Simulation summary

With SevenNet-l3i5 (machine-learned potential), we obtain for a neutral carbon vacancy defect in In2CN (space group R-3m, #166) (28-atom cell, μi = μi(pure element)) a formation energy E_f of -4.12 eV.
Calculations on the (001) surface of C54 TiSi2 (space group Fddd) (6.4 Å film) with GGA-PBE yield a mean density of states in a window of roughly ±0.2 eV centred on EF of 0.881 states/eV per atom.
With GGA-PBE, we obtain for the (100) face of Pb5Se3Te2 (space group C2/m, #12) (12.9 Å slab) an EA of 4.03 eV.
Calculations on Sn2SSe (space group P2_1/m, #11) with PBE0@PBE yield a calculated energy gap of 1.50 eV.
With r²SCAN, we obtain for a neutral P vacancy (site 5 of 7) in InAl6P7 (space group Cm) (42-atom cell) (remark: doubtful) a total magnetization of the cell of 1 μB.
Calculations on TiTa3O8 (space group P2/m, #10) with GGA-PBEsol yield a density of 8.726 g cm⁻³, a mean NN distance of 1.995 Å, a lattice parameter along the a axis of 4.837 Å, a lattice parameter b of 2.922 Å, a lattice constant c of 9.677 Å and a lattice parameter β (conventional cell) of 90.59 degrees.
Calculations on the (0001) face of C40 niobium disilicide (17.5 Å slab) with r²SCAN yield a mean density of states in a window of roughly ±0.2 eV centred on EF of 0.549 states/eV per atom.
Calculations on the (001) face of rock-salt hafnium mononitride (space group Fm-3m, #225) (6.7 Å slab) with LDA (remark: doubtful: it includes the strain energy of another functional's geometry) yield a surface energy γ of 1.91 J m-2.
Calculations on SnSi3Ge4 (space group P3m1, #156) with GGA-PBE yield a mean density of states in a window of roughly ±0.4 eV centred on EF of 0.098 states/eV per atom.
Calculations on the (001) face of vanadium dioxide(R) (7.1 Å slab) with GGA-PBE yield a WF of 4.83 eV. In the lab, VO2 (P21/c) shows a work function of 4.81 eV.
With optB86b-vdW, we obtain for the (110) face of MnFePtCo (space group P4mm, #99) (8.0 Å slab) a WF of 4.99 eV.
With GGA-PBEsol, we obtain for wurtzite cadmium telluride (space group P6_3mc, #186) a V/N of 34.2 Å3/atom. Experimentally, CdTe (F-43m) has a volume of 34.01 Å³/atom (diffraction).
With GGA-PBE, we obtain for a neutral lithium vacancy defect in alpha-lithium iodate (30-atom cell, μi = μi(pure element)) a formation energy E_f of 4.87 eV.
Calculations on Co2GeSi (space group P2_1, #4) with SevenNet-0 (machine-learned potential) yield a V/N of 11.7 Å3/atom.
With GGA-PBE, we obtain for the (110) surface of VAu4 (space group I4/m) (13.8 Å film) a WF of 4.88 eV.
Calculations on Mo4S3Se2Te3 (space group Cm, #8) with rev-vdW-DF2 yield a lattice parameter along the a axis of 26.96 Å, a lattice parameter b of 3.337 Å and a lattice constant c of 5.764 Å.